According to DFT (r2SCAN), RbPb(CO3)F (P-6m2, No. 187) has a high-frequency dielectric constant ε∞ (r2SCAN) of 3.03. According to a learned potential, quasi-harmonic to first order, on a structure that the potential relaxed and DFT didn't, Hf5Ga3H (P63/mcm) has an orientationally averaged coefficient of linear thermal expansion α at 300 K from a machine-learned interatomic potential of 13.5 ×10⁻⁶ K⁻¹, a Grüneisen parameter γ at 300 K (MLIP) of 2.35, a thermal pressure coefficient αK_T at 300 K (MLIP) of 5.18 MPa/K, an αa(300 K) from a machine-learned interatomic potential of 9.1 ×10⁻⁶ K⁻¹, a coefficient of thermal expansion in the b direction at 300 K calculated with a machine learning interatomic potential of 9.1 ×10⁻⁶ K⁻¹ and an axial thermal expansivity (1/c)(dc/dT) at 300 K from an ML potential of 22.2 ×10⁻⁶ K⁻¹. At the r2SCAN+rVV10 level, PtBr2F (Immm, No. 71) shows a calculated density of 7.02 g/cc, an energy relative to competing phases of 70 meV per atom, a cohesive energy (E_coh) of 3.13 eV/atom and a total DOS at the Fermi energy of 0.32 per eV per atom. At the DFT (r2SCAN) level, TaNbS8 (Cc, No. 9) shows an E_form of -0.74 eV/atom. At the r2SCAN+rVV10 level, chalcopyrite AgInSe2 (I-42d, No. 122) shows a mean atomic volume of 27.6 Å³/atom. Experimentally, AgInSe2 (I-42d) has a volume of 27.00 Å³/atom (diffraction). At the G₀W₀@r2SCAN level, ReSeS (F-43m, No. 216) (start: r²SCAN) shows a lowest direct QP gap from one-shot GW starting from r2SCAN of 1.76 eV and an energy difference between the lowest direct and fundamental quasiparticle gaps (G₀W₀, r²SCAN starting point) of 0.63 eV. In experiments on ReSeS (alloy, P-1), the optical gap is 1.39 eV (exciton peak in optical absorption). According to DFT (r2SCAN), Cu2As3P (Pc, No. 7) has a calculated density of 5.69 g/cc, an energy relative to competing phases of 33 meV per atom and a cohesive energy (E_coh) of 3.33 eV/atom. At the DFT (r2SCAN) level, Na2BaSrH6 (R3, No. 146) shows a B0 of 20 GPa. At the DFT (r2SCAN) level, Na2LiAlCl6 (P2_1/c, No. 14) shows an E_form of -1.95 eV/atom. According to r2SCAN, static, by perturbation theory, Sb(TeO3)Br (P3m1, No. 156) has a static Kurtz–Perry effective NLO coefficient dKP of 9.99 pm/V and a max. static d_eff (all polarizations parallel) of 14.50 pm/V. According to r2SCAN+rVV10, CsRb2I6Br (C2/m, No. 12) has a mean atomic volume of 44.3 Å³/atom. At the DFT (r2SCAN) level, CaYAlO4 (I4mm, No. 107) shows a calculated density of 4.67 g/cc, an energy relative to competing phases of 16 meV per atom and a cohesive energy (E_coh) of 6.53 eV/atom. At the DFT (r2SCAN) level, Mg2Zn3Se5 (I-4m2, No. 119) shows a calculated density of 4.40 g/cc, an energy relative to competing phases of 16 meV per atom and a cohesive energy (E_coh) of 3.13 eV/atom. According to derived from perturbation theory for the dielectric response (r2SCAN), K3SbS4 (I-43m, No. 217) has a largest principal refractive index of 1.95 and an average transverse effective charge of antimony of 2.91 e. At the DFT (r2SCAN) level, RbBiO2 (R-3m, No. 166) shows a calculated density of 7.25 g/cc and an energy relative to competing phases of 140 meV per atom. At the DFT (r2SCAN) level, PbCuScS3 (Cmcm) shows an electronic contribution to the dielectric constant of 10.13, a lowest optical phonon frequency at Γ of 14 cm-1 and a maximum zone-center phonon frequency with LO-TO splitting of 330 cm-1. At the HSE06+D3 level, AlH3 (P63/mmc) shows a calculated band gap of 2.64 eV. As measured, AlH3 (R-3c) has an optical gap of 3.72 eV (powder, UV-vis diffuse reflectance absorption edge). According to r2SCAN+rVV10, CaMgSi2P4 (I-4, No. 82) has a calculated band gap of 1.56 eV. According to r2SCAN+rVV10, In2SeS2 (I4_1md, No. 109) has a maximum n⁷p²/(ρv) for Brillouin scattering of 920.4 10⁻⁹ m² s/kg, a dn_avg/dP of 43.13 10⁻³ per GPa, a maximum stress-optic coefficient of 29.09 per TPa and a maximum M2 (longitudinal acoustic mode) of 52.9 10⁻¹⁵ s³/kg. According to PBEsol with the coupling to phonons, CaNi2Ge2 (I4/mmm) has a Sommerfeld constant γ of 9.95 mJ/(mol K²). At the hybrid DFT (HSE06) level, PbSb2O6-type CaSb2O6 shows a calculated min. direct gap of 5.06 eV. At the DFT (r2SCAN) level, NbGeAs (P4/nmm, No. 129) shows an intrinsic resistivity at 300 K of 62.1 uOhm cm. At the Boltzmann equation in PET-MAD, on a structure that the potential relaxed and DFT didn't level, ZnGa2TiN4 (P-42m, No. 111) (temperature: 300) shows a MLIP-BTE ⟨κ_lat⟩ at 300 K of 68.80 W/(m·K), a lattice contribution to the thermal conductivity at 300 K, maximum over all directions (Boltzmann transport, machine-learnt potential) of 71.09 W/(m·K), a smallest eigenvalue of κ_lat (ML potential, phonon BTE, T = 300 K) of 67.65 W/(m·K), an anisotropy factor κ_lat(max)/κ_lat(min) at T = 300 K from the BTE with MLIP force constants of 1.05, an average isotopically pure lattice thermal conductivity at 300 K (BTE, machine-learning potential) of 74.71 W/(m·K) and an avg. phonon linewidth/frequency (300 K, BTE, ML potential) of 0.5 %. At the DFT (r2SCAN) level, RbTlI2Br2 (I4mm, No. 107) shows a calculated density of 4.56 g/cc, an energy relative to competing phases of 4 meV per atom and a cohesive energy (E_coh) of 2.33 eV/atom. According to DFT (r2SCAN), YZnPO (R-3m, No. 166) has a largest principal effective mass of holes of 5.148 m₀, a VB1–VB2 splitting at the VBM of 0.00 eV and an average effective mass of the heavier carrier of 0.87 m₀. At the DFT (r2SCAN) level, Ca7Hg5O6Br12 (Pm, No. 6) shows an E_form of -1.81 eV/atom. According to DFT (r2SCAN), NaPd2Si2 (I4/mmm) has an E_form of -0.50 eV/atom. At the DFT (r2SCAN) level, NiSbS (P213) shows a spectral bandwidth of optical hyperbolicity of 0.00 eV, a lightness in CIE L*a*b* colour space of 72, a b* (yellowness/blueness) of -6, a minimum principal-axis plasma energy ħω_p,min of 2.47 eV and a visible light transmittance of a film 200 nm thick of 0.0 %. According to r2SCAN+D4, HfGeTe (P4/nmm) has a mean atomic volume of 23.2 Å³/atom. Experimentally, it has a volume of 21.22 Å³/atom (diffraction). According to r2SCAN+rVV10, SrHfS3 (Pnma, No. 62) has a calculated band gap of 0.92 eV. According to r2SCAN+rVV10, Ta3O7F (Pmma, No. 51) has an E_form of -3.16 eV/atom. According to DFT (r2SCAN), ZnIr2S4 (Fd-3m, No. 227) has an electronic contribution to the dielectric constant of 10.58.